First-principles data

Compound  Symmetry  System  Functional  Remark  Result  expt.
HgInAsSe  R3m  (10-11) surface  r²SCAN+rVV10  -  surface energy 0.59 J/m²  -
(103̄) ZnBe₄Se₄S surface  P2₁  -  r²SCAN+rVV10  -  surface energy 0.64 J/m²  -
(001) KLiMgTe₂ surface  I4̄m2  against: InP  HSE06, as a correction to r²SCAN+rVV10  -  ionisation energy by HSE06 3.74 eV; electron affinity by HSE06 0.74 eV  -
Cu₂Ti₈Se₁₆I  R3m  -  r²SCAN+rVV10  -  energy of formation -1.12 eV per atom  -
GaSiO₃  P3̄1m  -  DFT-r2SCAN  -  density 4.24 g/cm³; energy above competing phases 59 meV/atom; cohesive energy 5.67 eV/atom  -
ordered In₀.₅Ga₀.₂₅Al₀.₂₅P  I4̄  -  r²SCAN+rVV10  -  shear modulus 43 GPa; Young's modulus 109 GPa  -
ordered CsTe₀.₇₅Se₀.₂₅  P2/m  -  r²SCAN+rVV10  -  density 4.88 g/cm³; energy above competing phases 7 meV/atom; cohesive energy 2.78 eV/atom  -
TiMnSi₂  Pbam  -  DFT-r2SCAN  -  volume 13.2 Å³ per atom  -
Y₂HfO₅  Cmcm  -  r²SCAN+U, at the ground state's structure  -  estimated depth of Ce³⁺'s 5d level below the conduction band 0.05 eV  -
cadmium tin arsenide  P3m1  -  r²SCAN+rVV10  -  energy of formation -0.10 eV per atom  CdSnAs2 (I-42d): formation enthalpy -60.7 kJ/mol
AgIn₅Hf₂(BO₃)₈  R3̄  -  DFT-r2SCAN  -  net moment 0.00 μB per atom  -
silver metaborate  Cc  -  DFT-r2SCAN  -  energy of the cheapest swap of two unlike atoms 2.42 eV  -
(110) hafnium ditelluride surface  Fd3̄m  -  r²SCAN+rVV10  -  surface energy 0.70 J/m²  -
Li2Si4O9  Ccc2  -  DFT-r2SCAN  -  volume 12.2 Å³ per atom  -
zinc silicon arsenide  C222  -  DFT-r2SCAN  -  energy of formation -0.27 eV per atom  ZnSiAs2 (I-42d): formation enthalpy -92.9 kJ/mol
Mg3HfSn4I18  P3  (10-11) surface  DFT-r2SCAN  -  surface energy 0.09 J/m²  -
(110) iron palladium surface  P4/mmm  -  DFT-r2SCAN  -  surface energy 1.89 J/m²  -
ordered Rb₀.₅K₀.₅TaTeO₆  P312  -  DFT-HSE06  -  net moment 0.00 μB per atom  -
NaSc₅Ir₄Ag₂  P4/nmm  -  DFT-r2SCAN  -  net moment 0.00 μB per atom  -
ZnBe(CN2)2  I212121  -  DFT-HSE06  -  calculated band gap 5.14 eV  -
PtSi₂  Pnnm  -  DFT-r2SCAN  -  energy of formation -0.42 eV per atom  -
Ag3In2(PO4)3  Ia-3d  N on O's site  the study of a defect (r²SCAN, against HSE06's band edges, with one trapped carrier's self-interaction removed)  -  defect's formation energy in mid-gap, under the growth that favours it 4.21 eV  -
magnesium sulfate  I4̄  -  DFT-r2SCAN  -  bulk modulus 12 GPa  MgSO4 (Cmcm): bulk modulus 64.11 GPa (neutron powder diffraction to 6.4 GPa at room temperature)
RhPd3ZnIn3  P4/nmm  (113) surface  DFT-r2SCAN  -  surface energy 1.08 J/m²  -
MgPtTe  F-43m  (110) surface  DFT-r2SCAN  on (110), next to Pt  barrier to splitting gaseous CH4 in r2SCAN 0.96 eV; barrier to splitting adsorbed CH4 in r2SCAN 1.06 eV; transition-state energy for splitting CH4 in r2SCAN 0.96 eV; energy of CH4's fragments side by side in r2SCAN 0.27 eV  -
Cu₂In₂Sn  I4/mmm  -  DFT-r2SCAN  -  net moment 0.00 μB per atom  -
CuMg₂AlTe₄  I4̄  -  HSEsol  -  volume 29.8 Å³ per atom  -
CoBe₄Al  F4̄3m  -  DFT-r2SCAN  -  net moment 0.00 μB per atom  -
HgMo2Te4  P-3m1  neutral Te vacancy  r²SCAN+rVV10  -  change of the net moment by a vacancy 0.00 μB  -
(100) K₂SrSnO₄ surface  I4̄  -  RPBE  relaxed again to a volume 8% larger than its try's  adsorption energy of H by RPBE -0.29 eV  -
(112̄0) ordered Hg₀.₅Cd₀.₅O surface  R3̄m  -  DFT-r2SCAN  -  surface energy 0.57 J/m²  -
Mn₇Al₁₇O₃₂  P4̄3m  -  DFT-r2SCAN  -  net moment 0.09 μB per atom  -